## (100) C₂ON₂ surface [Pbcn, no. 60]
DFT (r2SCAN) results
ionization energy: 9.00 eV

## Ti₄BCS₂ [P3̄m1, no. 164]
DFT (r2SCAN) results
theoretical band gap: 0.00 eV

## Sr3LaTi4N8 [P21/m]
DFT (r2SCAN) results
density: 5.11 g/cm³
energy above competing phases: 17 meV/atom
cohesive energy: 5.77 eV/atom
states at Fermi level: 0.21 per eV per atom

## ScRuGe [P6̄2m, no. 189]
DFT (r2SCAN) results
volume: 16.1 Å³/atom

## Zn₈Si₁₈O₄₁(BO₃)₂ [P1, no. 1]
DFT (r2SCAN) results
static permittivity: 4.7

## spinel ZnGa₂O₄ [Fd3̄m, no. 227], temperature: 300
DFT (r2SCAN) results
lattice thermal conductivity along c at 300 K by the Boltzmann equation in r2SCAN: 23.80 W/(m K)
experiment: thermal conductivity = 22.1 W/(m K) (single crystal, 295 K, laser flash diffusivity)

## MgHf2CoNi2Sb3 [Cm]
DFT (r2SCAN) results
net moment: 0.00 μB/atom

## Sn₃Ge [Pmc2₁, no. 26], temperature: 300, bands: hse06
Boltzmann transport with scattering in proportion to the density of states (r²SCAN's bands fitted to HSE06's, with spin-orbit coupling) results
Seebeck coefficient without doping at 300 K, with scattering in proportion to the density of states: -62 μV/K